Crystal	Symmetry	Case	Method	Remark	Result	lab value
ordered Ge0.5Si0.5O2	Cmmm, No. 65	(010) face, d_slab = 9.2 Å	rigid-ion Morse (force field)	-	γ_surf 1.95 J m-2	-
GaAlN2	Pmc21	Mg substituting for Al, 1 in 8	PBE+D3	doubtful: it includes the strain energy of another functional's geometry	energy of substitution 2.99 eV	-
BiSb3O4Br4	-	silicon at the antimony position (site 2 of 2) in a sheet, 1 out of 6	DFT (r2SCAN)	doubtful	E_vac − EF 4.58 eV	-
LiH	Fm-3m, No. 225	(110) face, d_slab = 5.7 Å	WC	doubtful: it includes the strain energy of another functional's geometry	γ_surf 0.78 J m-2	-
ordered Cs0.75Rb0.25Au	Im-3m, No. 229	-	DFT (r2SCAN)	-	hole conductivity effective mass (directional harmonic mean) 0.202 m0; enthalpy of mixing ΔH_mix from the Pm-3m end members CsAu and RbAu 5.552 meV/atom	-
CuPt-ordered In0.5Ga0.5P	R3m, No. 160	(11-20) face, d_slab = 6.0 Å	rSCAN	-	electron affinity 4.78 eV	-
NbRuAl2	I-4m2, No. 119	platinum at the ruthenium position, 1 out of 8	DFT (PBEsol)	-	lattice constant a 3.913 Å; lattice parameter c 7.852 Å; average distance from the impurity site to the 12 nearest atoms 2.778 Å; relative change in volume per atom 0.631 %	-
Ge5C3	P-43m, No. 215	-	GFN1-xTB (tight binding)	-	incompressibility 121 GPa	-
VSSe	P63mc, No. 186	2D sheet, 2 layers thick	DFT-LDA	-	energy of cleavage 0.40 J m-2	-
ordered Mg0.5Zn0.5O	C2/m, No. 12	gallium at the zinc position (site 2 of 2), 1 out of 6	DFT (r2SCAN)	-	lattice constant a 15.67 Å; cell length b 3.020 Å; lattice parameter c 5.222 Å; average distance from the impurity site to the 6 nearest atoms 2.080 Å; relative change in volume per atom 2.147 %	-
MoC	P63/mmc, No. 194	(10-10) face, d_slab = 5.0 Å	DFT (PBEsol)	-	γ_surf 2.64 J m-2	-
PbO	Pmn21, No. 31	2D sheet, 2 layers thick	vdW-DF2	-	theoretical minimum direct band gap 2.005 eV	bulk PbO (P4/nmm): smallest direct gap 2.84 eV (300 K, optical absorption)
ordered Hf0.25Ti0.75	-	(0001)-oriented slab, thickness ~9 Å, Al replacing the outermost Hf atoms	DFT (r2SCAN)	-	electronic density of states near the Fermi level (within about 0.2 eV) 1.003 states/eV per atom; spin polarisation of the electronic states near the Fermi level -0.44 %; largest on-site spin moment 0.872 Bohr magnetons	-
L10 CoPt	P4/mmm, No. 123	(110) face, d_slab = 3.8 Å	DFT (r2SCAN)	-	electronic density of states near the Fermi level (within about 0.2 eV) 0.922 states/eV per atom; spin polarisation of the electronic states near the Fermi level -68.18 %; largest on-site spin moment 2.269 Bohr magnetons	-
Ni3S2	-	(10-11)-oriented slab, film thickness ~8 Å	DFT-LDA	-	electronic density of states near the Fermi level (within about 0.2 eV) 0.593 states/eV per atom	-
InAl2NP2	P3m1, No. 156	(11-20) face, d_slab = 7.5 Å	HSEsol	-	electron affinity 3.92 eV	-